Simulation summary

NiAu2CuSn2 (space group Immm)
functional: rev-vdW-DF2
cell volume per atom: 17.8 A^3/atom

WTiSi2 (space group Imm2)
functional: SevenNet-l3i5 (machine-learned potential)
remark: without LO-TO splitting
highest phonon wavenumber at q = 0 (without LO–TO splitting): 395 cm-1

Ba3SrZn2P2Sb2 (space group Pm)
functional: MGGAC
computed minimum direct energy gap: 1.063 eV

CdSnGeZnS4 (space group Pm)
functional: GW (G0W0 from r2SCAN)
remark: doubtful: differences from other cells or methods may come from unequal k-meshes, smearings or other settings
computed bandgap energy: 1.51 eV

MgHf2Ti (space group P4/mmm)
functional: PBEsol+DMFT
computed bandgap energy: 0.00 eV

NaTlFe2Te4 (space group C2)
functional: PET-OMat-S (machine-learned potential)
remark: doubtful: it relaxed to a cell whose proportions differ from the given one's by over 8%; without LO-TO splitting
highest phonon wavenumber at q = 0 (without LO–TO splitting): 247 cm-1

V2CSn MAX phase
functional: SOGGA11
density of states N(E) averaged over approximately EF ± 0.2 eV: 0.850 states/eV per atom
Hill-averaged shear modulus GH: 69.75 GPa
polycrystalline Young's modulus (Hill): 177.7 GPa
c11: 219.0 GPa
c12: 70.44 GPa
c13: 93.40 GPa

Al2B2PAs3 (space group Cm)
functional: mBJ
electron effective mass: 0.31 mₑ

TaFeRh2 (space group P4/mmm), on the lattice of TaRuRh2
functional: HSE
remark: doubtful
softest optical mode frequency at q = 0 (negative if unstable): 85.55 cm-1

Ba3SiSe5 (space group I4/mcm)
functional: r2SCAN+D3(BJ)
remark: without LO-TO splitting
highest phonon wavenumber at q = 0 (without LO–TO splitting): 444 cm-1

Ta9Sn2Pb (space group C2/m)
functional: r²SCAN
formation energy per atom: 0.07 eV per atom

Pb4Cd2SeS3Te2 (space group Cm)
functional: r²SCAN
electron effective mass: 0.24 mₑ

Zn4Se3Te (space group Cm)
functional: PET-MAD-S 1.6 (machine-learned potential)
θD^el: 258.8 K

AlB2-type ZrB2
functional: LDA
cell volume per atom: 9.9 A^3/atom
observed: volume = 10.18 Å³/atom (diffraction)

Al6P2As3Sb (space group Pmm2)
functional: GGA-PBEsol
computed bandgap energy: 0.56 eV

Cd2Hg2Se3S (space group C2)
functional: MACE-MPA-0+D3(BJ) (machine-learned potential)
cell volume per atom: 28.4 A^3/atom

TiPdPtAu (space group I-4m2)
functional: EAM (force field)
softest optical mode frequency at q = 0 (negative if unstable): 98.05 cm-1

CaPdAg4 (space group F-43m)
functional: BLYP
cell volume per atom: 21.3 A^3/atom

SbRuO3 (space group R3c), on the lattice of SbCrO3
functional: SOGGA11
density of states N(E) averaged over approximately EF ± 0.4 eV: 0.595 states/eV per atom

Zr3Rh2NiGa3 (space group P-62m)
functional: GGA-PBEsol
remark: without LO-TO splitting
highest phonon wavenumber at q = 0 (without LO–TO splitting): 242 cm-1

AgAlSe2O8 (space group C2/m)
functional: MACE-MPA-0 (machine-learned potential)
remark: without LO-TO splitting
highest phonon wavenumber at q = 0 (without LO–TO splitting): 860 cm-1

ZnGePAs (space group R3m)
functional: GGA-PBEsol
cell volume per atom: 21.1 A^3/atom

Sr3OSe2 (space group P-3m1), on the lattice of Sr3OS2
functional: WC
computed bandgap energy: 1.96 eV

Lu4PdPt3P4 (space group Fmm2)
functional: r²SCAN
density of states N(E) averaged over approximately EF ± 0.4 eV: 0.338 states/eV per atom
highest zone-center phonon frequency of the computed cell: 384.5 cm-1
LuPtP–LuPdP mixing energy (P-6m2 endmembers as reference): 0.539 meV per atom

TaWTi2C4 (space group R3m)
functional: vdW-DF3-opt1
cell volume per atom: 10.3 A^3/atom

Rb2KPdF6 (space group I4/m)
functional: PET-MAD-S 1.6 (machine-learned potential)
bulk modulus K: 39 GPa

BaSrPdAg (space group Amm2)
functional: GGA-PBEsol
bulk modulus K: 33 GPa

Rh3PdPt2O6 (space group C2/m)
functional: r²SCAN
average nearest-neighbor distance around Pd (CN = 2): 2.004 Å
average nearest-neighbor distance around Pt (CN = 2): 1.991 Å

Hf3NbCN2 (space group I4mm)
functional: r²SCAN
formation energy per atom: -1.27 eV per atom

Ni3AuSn2 (space group P6/mmm)
functional: r²SCAN
phonon-induced electrical resistivity parallel to the basal plane at 300 K: 15.10 μΩ cm
phonon-induced electrical resistivity in the c direction at 300 K: 5.571 μΩ cm
λe-ph: 0.168
electronic mean free path at T = 300 K: 16.98 nm

SrPt3Si2 (space group P6/mmm)
functional: GGA-PBEsol
bulk modulus K: 148 GPa

BaPdZn2 (space group R-3m), +1.2% biaxial strain in the (0001) plane
functional: r²SCAN
softest optical mode frequency at q = 0 (negative if unstable): 50.18 cm-1